Hg1 Mg1 S2 (P6_3mc) was studied in DFT (PBE), where its computed min. direct gap equals 0.805 eV.
Within DFT-LDA, As1 Mn3 Ni3 P2 (P-6) is found to have an electronic DOS in a window of about ±0.2 eV centered on the Fermi energy of 0.640 states/eV per atom, a spin polarisation in the vicinity of the Fermi level of -63.22 % and a largest local magnetic moment (spin contribution) of 2.124 Bohr magnetons.
MoOS (P4/nmm) was studied in PBE+D3(BJ), where its cell volume per atom equals 13.5 Å³ per atom.
Within MACE-MPA-0 (machine-learned potential), Ge1 Hf2 O6 (C222) is found to have a min. optical phonon freq. at Γ (imag. as negative) of -65.80 1/cm.
Al6 Te7 (P2_1/m) was studied in DFT (PBE), where its heat of formation equals -0.26 eV/atom.
Within r2SCAN meta-GGA, C2 Nb1 Ta1 (C2/m) is found to have an electronic DOS in a window of about ±0.4 eV centered on the Fermi energy of 0.324 states/eV per atom.
Within rev-vdW-DF2, Ge2 Sc2 Te5 (P-3m1) (-0.75% biaxial strain in the (0001) plane) is found to have an a-axis lattice constant of 4.138 Å, a unit-cell edge length c of 17.15 Å, a mass density of 5.701 g/cm^3, a mean NN distance of 2.910 Å, a smallest first-neighbour distance of tellurium of 2.837 Å and a largest Te–ligand distance in the first coordination shell of 3.056 Å.
N3 Nb1 Ta2 (Pmc2_1) was studied in DFT (PBE), where its a-axis lattice constant equals 2.922 Å, its cell parameter along the b axis equals 9.063 Å, its unit-cell edge length c equals 5.235 Å, its mass density equals 11.90 g/cm^3 and its mean NN distance equals 2.087 Å.
Within HSE06 hybrid DFT, a sheet of GeBiSbTe4 is found to have a computed energy gap of 1.22 eV.
Ag1 Pt1 W2 (Pmm2) was studied in r2SCAN meta-GGA, where its heat of formation equals 0.27 eV/atom.
Within DFT (PBE), Cs1 S1 Se1 Ti1 (Pmm2) (remark: doubtful: it includes the strain energy of another functional's geometry) is found to have a heat of formation of -1.01 eV/atom.
Ge1 Si1 (Cm) was studied in DFT-LDA, where its a-axis lattice constant equals 14.47 Å, its cell parameter along the b axis equals 3.886 Å, its unit-cell edge length c equals 9.283 Å, its mass density equals 3.998 g/cm^3, its mean NN distance equals 2.365 Å and its conventional unit-cell parameter β equals 106.0 degrees.
Sc1 Si4 Sn3 (Pm-3m) was studied in DFT (PBEsol), where its computed energy gap equals 0.00 eV.
Within DFT (PBEsol), Mo1 N2 W1 (P6_3/mmc) is found to have an electronic DOS in a window of about ±0.2 eV centered on the Fermi energy of 0.364 states/eV per atom.
Within DFT (PBEsol), Hf2 O8 Ti1 Zr1 (P2) (-1% biaxial strain in the (001) plane) is found to have an a-axis lattice constant of 5.494 Å, a cell parameter along the b axis of 5.500 Å, a unit-cell edge length c of 5.907 Å, a mass density of 6.548 g/cm^3, a mean NN distance of 1.988 Å and a smallest first-neighbour distance of titanium of 1.941 Å.
Ni4 Sn13 Tb7 (P4/m) was studied in DFT (PBE), where its cell volume per atom equals 23.5 Å³ per atom.
Mo3 W1 (P2/m) (-1.5% biaxial strain in the (001) plane) was studied in EAM (force field), where its cell volume per atom equals 15.5 Å³ per atom.
Within r2SCAN meta-GGA, Nb5Te4 (I4/m) is found to have a cell volume per atom of 22.1 Å³ per atom. As measured, it has a volume of 21.63 Å³/atom (diffraction).
Ge2 N8 Si3 Sn1 (Pm) was studied in PET-OMat-S (machine-learned potential), where its Debye temperature (elastic) equals 603.9 K.
Cu2InGaO4 (P2/m) (-3% uniaxial strain along [100]) was studied in DFT-LDA, where its min. optical phonon freq. at Γ (imag. as negative) equals 45.25 1/cm.
O8 Sn1 Ti2 Zr1 (Pmm2) was studied in DFT (PBEsol), where its heat of formation equals -2.79 eV/atom.
Within PBE0, cuprite (Cu2O) is found to have a computed min. direct gap of 2.809 eV. When it is measured, the band gap is 2.2 eV (direct).
Within DFT (PBEsol), Si1 Ta1 (I-4m2) is found to have an electronic DOS in a window of about ±0.2 eV centered on the Fermi energy of 0.511 states/eV per atom.
Within WC, Hf4 Pt1 Zn1 (C2/m) (on the lattice of Hf4PtCd) is found to have a computed energy gap of 0.00 eV.
Ta1 Te8 W1 (P422) (-1.5% uniaxial strain along [001]) was studied in r2SCAN meta-GGA, where its electronic DOS in a window of about ±0.2 eV centered on the Fermi energy equals 0.324 states/eV per atom.
Within DFT-LDA, S2 Sn1 Zn1 (Pm) (-1.5% biaxial strain in the (010) plane) is found to have an E_strain of 1.967 meV atom⁻¹ and an avg. in-plane stress (+ = tension) of -0.919 GPa.
Within DFT (PBEsol), MgZnO2 (P3m1) (+1% biaxial strain in the (11-20) plane) is found to have a static k value of 7.7.
Within r2SCAN meta-GGA, tetragonal WO3 (P4/nmm) (remark: doubtful: it includes the strain energy of another functional's geometry) is found to have a heat of formation of -2.25 eV/atom. Experimentally, WO3 (P21/c) has a formation enthalpy of -843.4 kJ/mol, or -2.185 eV/atom.
Within rev-vdW-DF2, W2Mo2SeTe7 (P3m1) (-1% biaxial strain in the (0001) plane) is found to have a computed min. direct gap of 0.808 eV.
Within SevenNet-l3i5 (machine-learned potential), Au1 Fe3 Zn2 (P-3m1) is found to have a second-order elastic constant C11 of 187.9 GPa, a second-order elastic constant C12 of 110.8 GPa, a second-order elastic constant C13 of 78.55 GPa, a second-order elastic constant C33 of 232.0 GPa and a second-order elastic constant C44 of 18.36 GPa.
Within r2SCAN meta-GGA, Hf1 Si8 Ti2 Zr1 (Amm2) (-2% biaxial strain in the (001) plane) is found to have a largest Ti–ligand distance in the first coordination shell of 2.779 Å and a lattice strain perpendicular to the (001) planes of 1.653 %.
Bi2 Cl1 I1 S2 (Pmn2_1) was studied in PBE+D3(BJ), where its heat of formation equals -0.71 eV/atom.